First-principles data

crystal, symmetry, case, experiment, theory, remark, result
CaFeS2O8, "C2/m, no. 12", -, -, B3LYP, -, atomic volume 13.2 Å3/atom
Ga5NAs4, "Imm2, no. 44", -, -, TM, doubtful: it includes the strain energy of another functional's geometry, formation enthalpy -0.23 eV/atom
Hf5Se, "C2/m, no. 12", -, -, GAM, -, atomic volume 21.5 Å3/atom
marcasite FeS2, Pnnm, +1.5% biaxial strain in the (001) plane, unstrained FeS2 (Pnnm): volume 13.61 Å³/atom (diffraction), DFT-PBEsol, -, atomic volume 13.3 Å3/atom
Hf3ZrIr4As4, P-43m, -, -, DFT-HSE06, -, formation enthalpy -1.11 eV/atom
NaLiCa2AsP, "Pm, no. 6", 2 + 2 superlattice, -, DFT-HSE06, -, theoretical energy gap 2.38 eV
Sc2InAlN4, "P3m1, no. 156", -, -, DFT-PBEsol, -, harmonic average of the effective mass of holes over crystal directions 0.614 m₀; Voigt–Reuss–Hill shear modulus 49.81 GPa; modulus of elasticity (Hill average) 134.4 GPa; elastic stiffness constant C11 239.7 GPa; elastic stiffness constant C12 128.7 GPa
V, Im-3m, "+1.5% uniaxial strain along [111], other dimensions held", "unstrained V (Im-3m): plasma energy 5.2 eV, plasma energy 4.92 eV (from infrared Drude fit, optical), plasma energy 5.29 eV (from infrared Drude fit, optical)", AM05, -, DOS within ~0.2 eV of EF 1.768 states/eV per atom; average vF 3.985 10⁵ m/s; intraband plasma frequency ωp (isotropic average) 8.291 eV; ab-plane unscreened plasma frequency 8.273 eV; c-axis unscreened plasma energy 8.328 eV; ⟨ρλ⟩ (orientational average) 3.402 10⁻¹⁶ Ω m²